DFT results

Within DFT-LDA, cobalt monophosphide in P6₃/mmc is found to have a cell volume per atom of 11.3 Å³/atom. Experimentally, CoP (Pnma) has a volume of 11.66 Å³/atom (diffraction).
In₄AlAs₅ in I4̄ was studied in PW91, where its cell volume per atom equals 28.6 Å³/atom.
Within DFT (PBE), In₄GaBi₅ in R3m (under biaxial strain of +0.75% in the (0001) plane) is found to have a cell volume per atom of 39.3 Å³/atom.
GaAlO3 in R-3 was studied in DFT (PBE), where its cell volume per atom equals 9.4 Å³/atom.
LuGdIn₂ in Fm3̄m was studied in r2SCAN meta-GGA, where its cell volume per atom equals 25.9 Å³/atom.
lanthanum yttrium oxide in P3m1 was studied in PET-OMat-S (machine-learned potential), where its cell volume per atom equals 15.2 Å³/atom.
Within PET-MAD-S 1.6 (machine-learned potential), Ti₂VCu₃ in P3m1 (at p = 4 GPa) is found to have a cell volume per atom of 13.2 Å³/atom.
Ti2Mo2CN in I-4m2 was studied in DFT (PBE), where its cell volume per atom equals 12.8 Å³/atom.